Calculated properties

SNF3 (Pnma) was studied in B1WC, where its theoretical band gap equals 5.94 eV.

Within rev-vdW-DF2, SnPbSeTe (P4/nmm) is found to have a theoretical band gap of 0.00 eV.

Pt7Ni4 (P-1) was studied in PBEsol, where its density of states within about 0.4 eV of the Fermi level equals 1.488 states/eV per atom, its spin polarisation near the Fermi level equals -32.41 % and its largest spin moment on one atom equals 0.724 μB.

HfFe2In (P4/mmm) (with the lattice vectors of TiFe2In) was studied in r2SCAN+SOC, where its theoretical band gap equals 0.00 eV.

Experimentally, C6H7FO3 (P1) at ambient pressure has a volume of 8.39 Å³/atom (150 K, diffraction). C6H7FO3 (P1) (at 1 GPa) was studied in PET-OMat-S+D3(BJ) (machine-learned potential), where its volume equals 7.8 Å³ per atom.

B2 VRu (Pm-3m) was studied in rev-vdW-DF2+SOC, where its density of states within about 0.2 eV of the Fermi level equals 1.693 states/eV per atom.

Cs2LiCoI6 (P-3m1) was studied in r²SCAN, where its formation energy equals -1.20 eV per atom.

HfTaNbWC4 (Cm) (uniaxially strained by -0.5% along [001]) was studied in HSE06, where its density of states within about 0.2 eV of the Fermi level equals 0.241 states/eV per atom, its energy relative to the unstrained cell equals 0.464 meV/atom and its uniaxial stress, positive in tension equals -2.719 GPa.